Calculated properties

## Zn$_2$SSe (space group P3m1), at 1 GPa
PBEsol results
calculated VBM–CBM gap: 1.46 eV

## In$_2$GaAlO$_6$ (space group Cm)
PBE results
shortest bond length from Ga to its first coordination sphere: 1.946 angstrom
largest Ga–ligand distance in the first coordination shell: 2.190 angstrom

## inverse perovskite Ca$_3$PbO, at 1 GPa
HSE03 results
calculated direct gap E$_g$,dir: 0.211 eV

## epsilon-FeSi (space group P213)
PBEsol results
remark: without LO-TO splitting
maximum zone-center phonon frequency (no LO-TO splitting): 481 cm-1
observed: highest zone-centre phonon 466 cm⁻¹ (cubic, single crystal, 20 K, infrared reflectivity with Kramers-Kronig analysis)

## RuO$_4$ (space group C2/c), +1.5% biaxial strain in the (100) plane
rev-vdW-DF2 results
electron effective mass m*: 2.51 mₑ

## SnGe$_3$O$_8$ (space group Immm), +2.4% uniaxial strain along [010]
PBEsol results
V/N: 10.3 Å³ per atom

## In$_3$BP$_4$ (space group P$\bar{4}$3m)
GFN1-xTB (tight binding) results
remark: without LO-TO splitting
maximum zone-center phonon frequency (no LO-TO splitting): 468 cm-1

## rutile (TiO$_2$), +1% biaxial strain in the (001) plane
GW (G0W0@PBEsol) results
calculated direct gap E$_g$,dir: 3.273 eV
observed: unstrained TiO2 (rutile, P42/mnm): smallest direct gap 3.2 eV